Computed values

According to r2SCAN, Bi3SbSi6S18 (#143) has a V/N of 26.7 Å³ per atom.
At the HISS level, FeCoNi5Pt (#71) (remark: doubtful: the cell isn't fully relaxed) shows a V/N of 12.5 Å³ per atom.
At the PBEsol level, Ba4GeBr4 (#12) shows a V/N of 42.0 Å³ per atom.
According to r2SCAN, AgGeSiP3 (#8) has a V/N of 20.1 Å³ per atom.
According to PBEsol, Al4SnSiSe2 (I-4) has a V/N of 24.9 Å³ per atom.
According to r2SCAN, Y6GeTe3Se2 (C2/m) has a V/N of 27.0 Å³ per atom.
At the PBEsol level, PdZnF6 (R-3) shows a V/N of 12.3 Å³ per atom. In experiments on PdZnF6 (R-3), the volume is 12.10 Å³/atom (diffraction).
At the EAM (force field) level, Ta5Fe (P4/mmm) shows a V/N of 16.6 Å³ per atom.
At the PET-MAD-S 1.6 (machine-learned potential) level, Cs2PdH6 (#225) shows a V/N of 20.1 Å³ per atom.
According to SevenNet-l3i5 (machine-learned potential), ZrGe2 (zirconium digermanide) (#11) has a V/N of 18.6 Å³ per atom. Measurements on ZrGe2 (Cmcm) find a volume of 17.78 Å³/atom (diffraction).
According to rev-vdW-DF2, Sc2Bi2Se4TeS (C2/m) has a V/N of 27.1 Å³ per atom.
At the r²SCAN+SOC level, Pt4Zn3Au (#42) shows a V/N of 14.9 Å³ per atom.
According to MACE-MPA-0 (machine-learned potential), MgCdZn2Se2S2 (Cm) has a V/N of 24.2 Å³ per atom.
According to PBEsol, YNbSi (P4/nmm) has a V/N of 20.2 Å³ per atom.
At the PBEsol level, TiAgIn (#12) shows a V/N of 18.0 Å³ per atom.
According to PET-OMAD-S (machine-learned potential), ZrSe2 (Fd-3m) has a V/N of 24.8 Å³ per atom.